Computed values

Measurements on LiBr (NaCl structure, Fm-3m) at ambient pressure find a = 5.49 Å (x-ray diffraction) and a density of 3.464 g/cm³. With r2SCAN, we obtain for NaCl-type LiBr (at 0.5 GPa) a lattice parameter a of 5.426 angstrom, a D_calc of 3.612 g cm⁻³, a mean nearest-neighbour (NN) spacing of 2.713 angstrom, a d_min(Li–first shell) of 2.713 angstrom, a longest Li bond length in the first coordination shell of 2.713 angstrom and a volume change of -1.706 %.
With PBE, we obtain for Rb₂SnF₆ (space group P3̄) a mean atomic volume of 18.2 Å^3/atom.
With PET-OMat-S (machine-learned potential), we obtain for NaFeO₂ (space group C2/m) (+1.5% biaxial strain in the (001) plane) a ΔE vs. the undeformed cell of 4.657 meV per atom and a mean in-plane stress (negative in compression) of 4.422 GPa.
With PBEsol, we obtain for Ga₂NSb (space group P3m1) (at 5 GPa) a computed energy gap of 0.00 eV.
Experimentally, unstrained AlAs (cubic, F-43m) has a band gap of 2.16 eV (indirect). With PBE+D3(BJ), we obtain for zinc-blende AlAs (space group F-43m) (+4.5% uniaxial strain along [001]) a computed energy gap of 1.28 eV.
Measurements on unstrained Pt (Fm-3m) find a volume of 15.09 Å³/atom (diffraction). With LAK, we obtain for hcp Pt (+4.5% biaxial strain in the (0001) plane) a mean atomic volume of 16.7 Å^3/atom.
As measured, MgGeN2 (Pna21) has a band gap of 4.28 eV (film, optical transmittance). Calculations on MgGeN2 (space group R-3m) (+1% biaxial strain in the (0001) plane) with HSE06@PBE yield a computed energy gap of 3.51 eV.
With SCAN, we obtain for CuZnNI (space group R3m) a N(E) within ~0.2 eV of EF of 0.738 states/eV per atom and a Fermi velocity averaged over the Fermi surface of 3.000 10⁵ m/s.
Calculations on FeTi2P2Cl2 (space group Cm) with PBEsol (remark: doubtful) yield a lattice parameter a of 12.73 angstrom, a lattice constant b of 3.270 angstrom, a c lattice constant of 5.772 angstrom, a D_calc of 3.967 g cm⁻³, a mean nearest-neighbour (NN) spacing of 2.273 angstrom and a β (conventional cell) of 97.75 °.
In the lab, ZrO2 (monoclinic, P21/c) shows a smallest direct gap of 5.3 eV (electron energy loss spectroscopy). With GW (G₀W₀@PBE), we obtain for anatase-type ZrO₂ a computed Eg (direct) of 5.946 eV.
When unstrained CuI (F-43m) is measured, the band gap is 2.95 eV. With PBE, we obtain for γ-CuI (space group F-43m) (+2% biaxial strain in the (111) plane, other dimensions held) a computed Eg (direct) of 0.968 eV.
With PBEsol, we obtain for GaAlSb₂ (space group Pmc2₁) (+5.4% shear strain between [100] and [010]) (remark: doubtful: the gap is so narrow that the bands may be crossed or inverted) a computed Eg (direct) of 0.137 eV.